DFT results

At the rev-vdW-DF2 level, Sn2Ge2SSe3 (space group Pm) (at 4 GPa) shows a maximum distance from Se to its first-shell neighbors of 2.799 Å and a volumetric strain of -9.158 %.
Measurements on unstrained In2S3 (R-3c) find a volume of 21.83 Å³/atom (diffraction). At the revPBE+D3 level, In2S3 (space group R-3c, #167) (+2.4% (0001) biaxial strain) shows a V/N of 23 Å^3/atom.
At the DFT-PBE level, Li2BiSbO6 (space group P4/m, #83) (external pressure of 9 GPa) (remark: doubtful: the gap is so narrow that the bands may be inverted) shows an effective mass of electrons of 0.23 m_0.
According to DFT-r2SCAN, CdIn2Te4 (space group Ama2, #40) has an E_form of -0.5 eV/atom.
According to PET-MAD-S 1.6 (machine-learned potential), HfNbGe4 (space group F222, #22) has a B_0 of 124 GPa.
According to DFT-PBE, ordered Sc0.75In0.25N (space group C2/m, #12) (+0.75% (001) biaxial strain) has an a-axis lattice constant of 10.76 Å, a lattice parameter b of 3.263 Å, a c of 5.570 Å, a volumetric mass density of 5.272 g/cm3, a mean nearest-neighbour distance of 2.244 Å and a distance from nitrogen to the closest atom in its first coordination shell of 2.216 Å.
According to PET-OMat-S (machine-learned potential), Hf2ZrTiN4 (space group P2/m, #10) (-1.5% biaxial (001) strain at constant perpendicular cell length) has a ΔE vs. the undeformed cell of 9.254 meV atom⁻¹ and an average in-plane stress (σ_xx + σ_yy)/2 (tensile > 0) of -9.052 GPa.
According to DFT (LDA), Ge2BiSb3Se8 (space group Cm, #8) (remark: doubtful: it includes the strain energy of another functional's geometry) has an E_form of -0.1 eV/atom.
According to WC, ScCu2AlO4 (space group C2/m, #12) has a computed bandgap of 2.0 eV.
At the DFT-PBE level, Tl2AgTiF6 (space group Fm-3m, #225) shows a computed bandgap of 0.0 eV.
According to DFT-PBE, CaMgCuS3 (space group P-62m) has a configurational energy (P-6 ordering taken as zero) of 6.927 meV atom⁻¹.
At the DFT-PBEsol level, Ge3Hf3N8 (space group Pm, #6) shows an effective mass of electrons of 0.41 m_0.
Experiment gives unstrained GeO2 (P42/mnm) a volume of 9.20 Å³/atom (diffraction). According to DFT-PBE, rutile GeO2 (space group P42/mnm) (+2.25% biaxial strain in the (001) plane) has a V/N of 10 Å^3/atom.
According to HSE03, SnPbGe2Se4 (space group Pm, #6) (+1.5% (001) biaxial strain) has a computed direct band gap of 1.014 eV.
According to PET-OMat-S (machine-learned potential), CoNi3Ge2Si2 (space group Pm, #6) has a B_0 of 157 GPa.
At the GFN1-xTB (tight binding) level, W2MoReS8 (space group Cm, #8) (+1% (100) biaxial strain) shows an average DOS within approximately ±0.4 eV of the Fermi level of 0.228 states/eV per atom.